Computed values

BaHfO9Sr2Ti2 in P-3m1 / PBE / highest zone-centre vibration of the computed cell 804.6 cm⁻¹
Mo2NbSe8W in P-6m2, selenium-site sulfur (site 4 of 4), 1 out of 24 / GFN1-xTB (tight binding) (remark: doubtful: it relaxed to a cell whose proportions differ from the given one's by over 8%) / density of states within about 0.4 eV of the Fermi level 0.338 states/eV per atom
PPbSY in P4/mmm / LDA / density of states within about 0.4 eV of the Fermi level 0.101 states/eV per atom
TiTaSiGe in Cm, (010) surface, 5.4 Å film / optB86b-vdW (remark: doubtful: it includes the strain energy of another functional's geometry) / surface energy 1.97 J/m2
zinc blende InN, neutral nitrogen vacancy defect, 32-site supercell, μ_In at the In-rich limit / MACE-MPA-0 (machine-learned potential) / formation energy 1.27 eV
ilmenite-type MgSnO3 in R-3 / HSE06@PBE / theoretical smallest direct gap 4.805 eV
MoSTe in Cm, 2D sheet, layer count 1 / HSE06@PBE / ionization energy 5.21 eV
CsTlClI in P4mm / PBEsol / lattice constant a 4.838 Å / lattice constant c 7.569 Å / density 4.684 g/cm³ / mean distance to the nearest neighbour 3.182 Å / shortest distance between two atoms 2.916 Å
Hg3SeTe4Zn2 in Cm / PBE / shear modulus (Hill average) 15.96 GPa / Young's modulus (Hill average) 42.12 GPa / Poisson's ratio (Hill average) 0.319 / longitudinal speed of sound in a polycrystal 2.982 km/s / transverse speed of sound in a polycrystal 1.536 km/s / elastic Debye temperature 160.6 K
AsPTa2 in Imm2, neutral tantalum vacancy defect (next to 4 As and 2 P), vs. pure elements, 36 atoms/cell / SevenNet-0 (machine-learned potential) / formation energy 1.25 eV
SiC in P-6m2, sheet, 1 layer / PBE0@PBE / electron affinity 1.83 eV; vs observed: SiC (phase not stated): electron affinity 4 eV
GeO4Si in C222_1 / PBEsol / volume 14.5 Å³/atom
AlGa2In3P2Sb4 in C2 / r2SCAN+rVV10 (remark: doubtful: it includes the strain energy of another functional's geometry) / energy of mixing from In2GaPSb2 and Al2GaPSb2 in the I-4m2 structure -0.536 meV/atom
AlAs6Ga5 in R3, arsenic-site sulfur (site 3 of 4), 1 out of 12 / PBE / lattice constant a 7.033 Å / lattice constant c 19.91 Å / mean distance from the doped site to its 4 nearest neighbours 2.497 Å / change in volume per atom 0.153 %
GeSi9 in Cm, silicon-site gallium (site 6 of 9), 1 out of 27 / r2SCAN (remark: doubtful: it includes the strain energy of another functional's geometry) / substitution energy 0.66 eV
Ba2O6SnTa in Fm-3m / PBE / bulk modulus 122 GPa
LiGaSe2 in R3m, (11-20) surface, 6.1 Å film / LDA / theoretical band gap 1.30 eV; vs observed: bulk LiGaSe2 (Pna21): band gap 3.34 eV (single crystal, 298 K)
CoSi2 in I4/mmm, silicon-site aluminum, -0.8% (001) epitaxial strain, dopant fraction 1/16 / PBE (remark: doubtful: it includes the strain energy of another functional's geometry) / substitution energy 0.06 eV
Ge3Si2Sn3 in Cm / PBE / volume 28.9 Å³/atom
As4GaLiSr4 in Cm / PET-OMat-S (machine-learned potential) / shear modulus (Hill average) 23.13 GPa / Young's modulus (Hill average) 57.19 GPa / highest zone-centre vibration of the computed cell 424.0 cm⁻¹
AuSnY in P6_3mc, neutral tin vacancy defect, vs. pure elements, 36 atoms/cell / MACE-MPA-0 (machine-learned potential) / formation energy 2.20 eV
GeN8Si5 in Pm, neutral silicon vacancy defect (site 3 of 5), calculated in a cell of 28 atoms / PBE / mean outward shift of the defect site's first shell of neighbours 0.107 Å / largest shift of a host atom 0.185 Å
Cl2CsRb in P4/mmm / CHGNet 0.3.0 (machine-learned potential) / energy of mixing from CsCl and RbCl in the Fm-3m structure 7.609 meV/atom
Al3As2Sb (010) surface in Imm2, film thickness 6.2 Å / revTPSS (remark: doubtful: it includes the strain energy of another functional's geometry) / surface energy 0.76 J/m2
Cd9TeSe8 in R3m, far pair / HSE06 / theoretical widest gap near the Fermi level 1.571 eV / theoretical gap between filled and empty levels 1.571 eV
alpha-quartz O2Si (0001) surface, film thickness 9.1 Å / PBE+D4 / electron affinity 4.62 eV; vs observed: O2Si (phase not stated): electron affinity 0.9 eV
rutile O2Ti (100) surface, film thickness 9.2 Å / HSE06 / ionization energy 8.69 eV; vs observed: O2Ti (P42/mnm): ionisation energy 8 eV ((110) face)
Pd in Fm-3m, (001) surface, 5.8 Å film / PBE+SOC / density of states within about 0.2 eV of the Fermi level 2.122 states/eV per atom
hcp Ni in P6_3/mmc / PBE / volume 10.9 Å³/atom; vs observed: Ni (Fm-3m): volume 10.94 Å³/atom (diffraction)
Li2TaSbO6 in R-3, (11-20) surface, 10.4 Å film / PBE / ionization energy 7.10 eV
Ba2ZnBiSb in Ima2 / PET-OMAD-S (machine-learned potential) / bulk modulus 30 GPa
CoFe2Mn in P4mm / r2SCAN / volume 12.1 Å³/atom